Computed values

When AsBa2 (I4/mmm) is measured, the volume is 38.07 Å³/atom (diffraction). We ran r2SCAN+rVV10 on AsBa2 (space group R3m, #160) and found that its mean atomic volume is 49.6 Å³ per atom.